Computed values

AlGaNP (Pmm2), under uniaxial strain of -1.5% in the [100] direction by GGA-PBEsol -> V/N 15.0 Å³/atom
Co₂Ru₂NbTa (Imm2), under uniaxial strain of -1.5% in the [010] direction by GGA-PBEsol -> V/N 13.6 Å³/atom
Ni₄Co₂FeMn (Pmm2), under uniaxial strain of +3.6% in the [001] direction by GGA-PBEsol -> V/N 10.8 Å³/atom
AlCuRuCo (I4̄m2) by GGA-PBEsol -> V/N 12.2 Å³/atom
L12 FeNi₃, biaxially strained by +1% in the (001) plane by EAM (force field) -> V/N 10.5 Å³/atom; vs observed: unstrained FeNi3 (Pm-3m): volume = 11.14 Å³/atom (diffraction)
ordered Si₀.₅Ge₀.₅ (R3m) by Tersoff (force field) -> V/N 21.3 Å³/atom
Nb₄N (Pm3̄m) by AM05 -> V/N 15.4 Å³/atom
In₃P₂As (Pmm2) by PET-MAD-S 1.6 (machine-learned potential) -> V/N 26.6 Å³/atom
rock-salt TiC (Fm3̄m), at 12 GPa by GFN1-xTB (tight binding) -> V/N 9.4 Å³/atom; vs observed: TiC (Fm-3m) at ambient pressure: volume = 10.13 Å³/atom (diffraction)
Na₆GeS (P6̄m2), at 4 GPa by CHGNet 0.3.0 (machine-learned potential) -> V/N 22.0 Å³/atom
ZrSSe (P3m1) by PBE+D3(BJ) -> V/N 23.1 Å³/atom
ordered Ga₀.₈Al₀.₂As (Imm2) by GFN1-xTB (tight binding) -> V/N 23.6 Å³/atom
TaLaSr₂O₆ (Pmm2) by GGA-PBEsol -> V/N 17.1 Å³/atom
S (Pbam), at 4.5 GPa by PET-OMat-S (machine-learned potential) -> V/N 18.7 Å³/atom; vs observed: S (Fddd) at ambient pressure: volume = 25.76 Å³/atom (298 K, diffraction)
hexagonal CaH₂ by GGA-PBEsol -> V/N 10.7 Å³/atom; vs observed: CaH2 (Pnma): volume = 12.25 Å³/atom (150 K, diffraction)
Zr2HfTaGe4 (Pmmm), +1% biaxial strain in the (010) plane by GGA-PBE -> V/N 18.8 Å³/atom
LiYCu4 (F-43m), -2.25% uniaxial strain along [110] by LDA -> V/N 13.8 Å³/atom
ordered Cd₀.₅Hg₀.₅Se (P3m1), under uniaxial strain of -1.2% in the [11̄00] direction by PET-OMAD-S (machine-learned potential) -> V/N 28.4 Å³/atom
Pb₂AlCo₂ (P3̄m1) by MACE-MPA-0 (machine-learned potential) (remark: doubtful: it relaxed to a cell whose proportions differ from the given one's by over 8%) -> V/N 20.8 Å³/atom
Nb₃WSe₇Te (P3m1), biaxially strained by +1.5% in the (0001) plane by GFN1-xTB (tight binding) -> V/N 18.1 Å³/atom
Si₅C₃Ge₂ (R3m) by CHGNet 0.3.0 (machine-learned potential) (remark: doubtful: it relaxed to a cell whose proportions differ from the given one's by over 8%) -> V/N 13.6 Å³/atom
ordered Si₀.₅Ge₀.₁₂₅Sn₀.₃₇₅ (R3m), biaxially strained by -0.8% in the (0001) plane by GFN1-xTB (tight binding) -> V/N 25.7 Å³/atom
MgSnN2 (P3m1) by GGA-PBEsol -> V/N 14.0 Å³/atom
NiRuGeSi (P4mm) by SevenNet-0 (machine-learned potential) -> V/N 12.7 Å³/atom